DFT results

PET-OMAD-S (machine-learned potential) run on NaCl-type HgO finished: volume per atom = 14 Å^3/atom [observed: HgO (Imm2): volume = 16.13 Å³/atom (diffraction)]